Calculated properties

compound  symmetry  case  theory  remark  net magnetic moment μ [μ_B/atom]  measured
Ni (nickel)  No. 225  magnetic ordering: ferromagnetic  AM05  -  0.66  Ni (fcc, Fm-3m): saturation moment per atom = 0.604 μB (0 K)
Na4RuIrO6  No. 5  +0.5% axial strain in the [100] direction  GGA-PBE  -  0.25  -
Ba3EuF8  No. 99  -  PBE+U  -  0.58  -
CrCuInAl  No. 99  -  GGA-PBE  not the ground state  0.62  -
VMn3P4O16  No. 6  -  PBE+U  -  0.58  -
Pd5Co3Ni2  Cmmm  on the lattice of Fe5Co3Ni2  revPBE  -  0.85  -
Cr2Se3  R-3  +2.25% uniaxial strain along [0001]  SCAN  -  0.00  -
L10 NiPt  -  -  LDA  -  0.46  Ni0.5Pt0.5 (alloy, Fm-3m): saturation moment per atom = 0.22 μB (average moment per atom)